Nb4CoP (P4/mcc): calculated and measured properties

### Density
| source | value | notes |
|---|---|---|
| r²SCAN+rVV10 | 8.24 g/cm³ | calculated |
| PBE | 8.12 g/cm³ | calculated |
| r²SCAN | 8.18 g/cm³ | calculated |
| experiment | 8.2 g/cm³ | Nb4CoSi type, X-ray density, X-ray diffraction |

### Lattice constant a
| source | value | notes |
|---|---|---|
| r²SCAN | 6.115 Å | calculated |
| PBE | 6.133 Å | calculated |
| experiment | 6.118 Å | Nb4CoSi type, X-ray diffraction |

### Volume
| source | value | notes |
|---|---|---|
| PET-OMat-S (machine-learned potential) | 15.86 Å³/atom | calculated |
| optB88-vdW | 15.88 Å³/atom | calculated |
| PBEsol | 15.22 Å³/atom | calculated |
| r²SCAN | 15.61 Å³/atom | calculated |
| r²SCAN+rVV10 | 15.5 Å³/atom | calculated |
| MACE-MPA-0 (machine-learned potential) | 15.79 Å³/atom | calculated |
| PBE | 15.73 Å³/atom | calculated |
| experiment | 15.58 Å³/atom | diffraction |

### Lattice constant c
| source | value | notes |
|---|---|---|
| PBE | 5.012 Å | calculated |
| r²SCAN | 4.995 Å | calculated |
| experiment | 4.996 Å | diffraction |